trigonal Tm2ZnO2Cl4 [P-3m1]; r2SCAN+D4 (remark: 4f moments left out); net spin moment 0.00 μB per atom
monoclinic Cs2RbGaOS2 [P21/c]; r²SCAN; calculated bandgap energy 3.09 eV
orthorhombic Na2GeS3 [Aea2]; HSE; calculated bandgap energy 3.63 eV
hexagonal rhenium diboride [P63/mmc]; r²SCAN; modulus of rigidity 291 GPa; modulus of elasticity 686 GPa; vs experiment: shear modulus = 276 GPa (polycrystal, 300 K, resonant ultrasound spectroscopy), Young's modulus = 661 GPa (hexagonal ReB2 type, 295 K, resonant ultrasound spectroscopy)
tetragonal Ta2GeSiAs2 [P-4m2]; r2SCAN, with independent particles; film extinction coefficient at 365 nm 2.80; real part of the film's complex refractive index at 365 nm 3.91
monoclinic Li3LuZr3Ni4In3Bi [Cm]; HSE; E_form -0.49 eV atom⁻¹
LiMg2SbP [Cmcm]; rev-vdW-DF2; net spin moment 0.00 μB per atom
GeAs2Se3 [P41212]; r2SCAN+rVV10; net spin moment 0.00 μB per atom
chalcopyrite Ga0.5Al0.5N; r2SCAN+rVV10; E_form -1.18 eV atom⁻¹
tetragonal lithium tellurate [P4122]; HSE; calculated direct band gap 4.43 eV
monoclinic Ga5P3Se3 [Pc]; r2SCAN+rVV10; calculated bandgap energy 1.53 eV
tetragonal Hf2Ni2GaAs [I-42d]; r²SCAN; mass per unit volume 10.40 g/cm³; energy relative to competing phases -7 meV atom⁻¹; E_coh per atom 5.42 eV atom⁻¹
monoclinic ScSnS3 [C2/m]; r2SCAN, without spin-orbit coupling, over all directions; average electron effective mass 0.60 m_e
(111)-oriented cubic Sc2FeCu surface [Fm-3m]; r²SCAN; surface formation energy 1.54 J m⁻²
rhombohedral MgBeNH [R-3m]; rev-vdW-DF2; net spin moment 0.00 μB per atom
CuH [P63mc]; r²SCAN; mass per unit volume 6.81 g/cm³; E_coh per atom 3.00 eV atom⁻¹; vs experiment: density = 6.39 g/cm³ (wurtzite)
trigonal Li5Cu2Si2 [P-3m1]; r²SCAN; modulus of rigidity 46 GPa; modulus of elasticity 104 GPa
tetragonal Cu5Zn4Al [P4/mmm]; r²SCAN; E_form -0.14 eV atom⁻¹
trigonal Al2CS [P-3m1]; HSE; E_form -0.69 eV atom⁻¹
ZnSe2O5 [Pbcn]; r2SCAN+D4; net spin moment 0.00 μB per atom
tetragonal MgBe3Se4 [I-42m], temperature: 300; r²SCAN; κL along the highest-κ direction at 300 K (r2SCAN, BTE) 27.02 W/m·K; mean κ_lat at 300 K with no phonon–isotope scattering (r2SCAN phonon BTE) 30.97 W/m·K; 4ph scattering rate Γ_4ph normalised by the total rate for heat-carrying modes at 300 K (BTE with r2SCAN force constants) 6.1 %; Λ at κ_cum/κL = 0.5 (r2SCAN phonon BTE, 300 K) 133.5 nm; BTE-calculated LTC along the a axis at 300 K using r2SCAN 27.02 W/m·K; component of the lattice thermal conductivity tensor along b at 300 K (DFT-r2SCAN, BTE) 27.02 W/m·K
orthorhombic BaHg2Zn2S5 [P2221]; r2SCAN+rVV10; bulk modulus K 65 GPa
tetragonal Li3InP2 [P42/nmc]; HSE; E_form -0.68 eV atom⁻¹
trigonal Ti2Zn2N [P-3m1]; r2SCAN+D4; volume 13.2 Å^3/atom
cubic NiCuAl2 [Fm-3m]; r2SCAN+rVV10; mass per unit volume 6.01 g/cm³; energy relative to competing phases 19 meV atom⁻¹; E_coh per atom 4.59 eV atom⁻¹; D(EF) 0.22 per eV per atom
tetragonal ScNb2C2N [I4/mmm], spin-orbit: if heavy; anisotropic Eliashberg theory in r2SCAN; r2SCAN superconducting critical temperature from the anisotropic Eliashberg equations with any spin–orbit coupling (SOC) correction applied 7.5 K
orthorhombic iridium ditelluride [Pnma]; r²SCAN; bulk modulus K 82 GPa; vs experiment: IrTe2 (P-3m1): bulk modulus = 126 GPa
rhombohedral Ca3Sc2S5 [R-3m]; r²SCAN; variation of reflectance R with polarisation at 555 nm 15 points
ZnAl2SiN4 [P21]; r²SCAN; high-frequency dielectric constant ε∞ (r2SCAN) 4.50
triclinic Ti5V2O13 [P-1]; r2SCANh; calculated bandgap energy 1.65 eV
rhombohedral Ca2Y3N4 [R-3m]; r²SCAN; modulus of rigidity 33 GPa; modulus of elasticity 87 GPa
tetragonal molybdenum(VI) oxide [P4mm]; r2SCAN+rVV10; E_form -2.04 eV atom⁻¹; vs experiment: MoO3 (Pnma): formation enthalpy = -745.3 kJ/mol (298 K, Kubaschewski thermochemical tables)